Simulation summary

tetragonal Pd2ZrAl in P4/mmm / DFT-r2SCAN / enthalpy of formation: -0.8 eV atom⁻¹
Ru3Al2Sn in P4/mmm / DFT-r2SCAN / nearest-neighbour Ru–Al distance: 2.60 angstrom / nearest-neighbour Ru–Sn distance: 2.71 angstrom
monoclinic Ba4AgBi in C2/c / DFT-r2SCAN / zz component of the Ag electric-field-gradient tensor in its principal axis system: 11.0 ×10²¹ V/m² / Ag-site field-gradient asymmetry parameter: 0.21 / zz component of the Bi electric-field-gradient tensor in its principal axis system: -5.82 ×10²¹ V/m² / Bi-site field-gradient asymmetry parameter: 0.76 / magnitude of e²qQ/h at the Bi site: 59.4 MHz / highest nuclear quadrupole resonance frequency of bismuth: 9.42 MHz
trigonal Sr3Pd2Zn2P4 in P-3m1 / DFT-r2SCAN / optical reflectivity R at 450 nm: 30 % / optical reflectivity R at 550 nm: 31 % / optical reflectivity R at 633 nm: 34 % / optical reflectivity R at 650 nm: 34 %
orthorhombic Y7AgS5 in Cmcm / DFT-r2SCAN / Bader volume averaged over Ag sites: 40.3 Å3 / Bader volume averaged over Y sites: 17.3 Å3 / Bader volume averaged over S sites: 27.1 Å3
Ni15PdAl4 in P4/mmm / DFT-r2SCAN / magnetization M: 0.3 μB/atom
cubic La3GaO in Pm-3m / r²SCAN+rVV10 / ratio of absorption cross-section to particle volume for a small sphere suspended in water at wavelengths of 400 to 700 nm: 22 μm²/μm³ / ratio of absorption cross-section to particle volume for a small sphere suspended in water at wavelengths of 700 to 1350 nm: 4.8 μm²/μm³
TaO2F in Imma / DFT-r2SCAN / elastic stiffness C44: 52.0 GPa / elastic stiffness C55: 170 GPa / elastic stiffness C66: 51.7 GPa
MnFePd3 in C2/m / DFT-r2SCAN / Mn 3d PDOS at EF (states/eV/Mn atom): 0.21 / Fe 3d PDOS at EF (states/eV/Fe atom): 0.75 / Pd 4d PDOS at EF (states/eV/Pd atom): 0.22
AlPSe in P21/m / r²SCAN+rVV10 / in-plane electron effective mass: 0.22 m0 / electron DOS mass mde: 1.0 m0 / effective density of states for electrons at T = 300 K: 2.6e+19 cm^-3 / energy separation between the two lowest conduction bands: 1.30 eV / effective mass (holes): 1.1 m0 / hole effective mass parallel to the layers: 0.87 m0
gamma-copper pyrovanadate / DFT-r2SCAN / incompressibility: 78 GPa [expt.: bulk modulus = 67 GPa (give or take 8, at room temperature, by x-ray diffraction under pressure, on a single crystal)]
monoclinic Rb2PaI4Cl2 in C2/m / r²SCAN+rVV10 / magnetization M: 0.1 μB/atom
Hf4Te5S in C2/m / r²SCAN+rVV10 / zz component of the S electric-field-gradient tensor in its principal axis system: -1.68 ×10²¹ V/m² / S-site field-gradient asymmetry parameter: 0.51 / magnitude of e²qQ/h at the S site: 2.81 MHz / highest nuclear quadrupole resonance frequency of sulfur: 1.46 MHz
monoclinic Y6Ge2C in P21/c / DFT-r2SCAN / zz component of the Ge electric-field-gradient tensor in its principal axis system: -5.17 ×10²¹ V/m² / Ge-site field-gradient asymmetry parameter: 0.47 / magnitude of e²qQ/h at the Ge site: 24.5 MHz / highest nuclear quadrupole resonance frequency of germanium: 4.01 MHz / zz component of the C electric-field-gradient tensor in its principal axis system: -0.59 ×10²¹ V/m² / C-site field-gradient asymmetry parameter: 0.58
monoclinic Ni19Ge12 in C2 / DFT-r2SCAN (remark: metallic, and in good metals electrons carry most of the heat) / Pugh's ratio B/G: 2.79 / longitudinal wave velocity: 5.43 km/s / transverse elastic wave velocity vt: 2.68 km/s / vm: 3.00 km/s / θD: 387 K / minimum lattice contribution to the thermal conductivity: 1.1 W/(m K)
hexagonal BaPdCu in P-6m2 / DFT-r2SCAN / volume: 25 Å³ per atom